1. Co$_{3}$Pt$_{12}$Zn (space group P4/mmm): r²SCAN V/N 14.6 Å^3/atom
2. C36 MgNi$_{2}$ (space group P6$_{3}$/mmc): r²SCAN V/N 12.8 Å^3/atom [measured: volume 13.29 Å³/atom (diffraction)]
3. CsH$_{5}$N$_{2}$O$_{6}$S$_{2}$ (space group P2$_{1}$2$_{1}$2$_{1}$): r2SCAN+rVV10 V/N 12.1 Å^3/atom [measured: volume 12.69 Å³/atom (295 K, diffraction)]
4. In$_{2}$SrY (space group P4/mmm): r²SCAN V/N 29.4 Å^3/atom
5. AuGa$_{4}$La$_{2}$Rh$_{3}$ (space group P$\bar{4}$m2): r²SCAN V/N 19.3 Å^3/atom
6. TlBa2SbS5 (space group Cmc21): r2SCAN+rVV10 V/N 26.9 Å^3/atom
7. K3PrTb2Te6 (space group C2/m): r2SCAN+rVV10 V/N 35.8 Å^3/atom
8. In$_{4}$SnTe$_{5}$ (space group I4/mmm): r2SCAN+rVV10 V/N 30.1 Å^3/atom
9. Br$_{10}$ORe$_{2}$Tl$_{3}$ (space group I4/mmm): r2SCAN+rVV10 V/N 29.8 Å^3/atom
10. Al$_{3}$CoHf$_{3}$Pd$_{2}$ (space group P$\bar{6}$2m): r²SCAN V/N 16.6 Å^3/atom
11. Ca$_{2}$O$_{6}$PtY (space group P2$_{1}$/c): r²SCAN V/N 12.8 Å^3/atom
12. Ti6VZn5 (space group Cmmm): r²SCAN V/N 15.4 Å^3/atom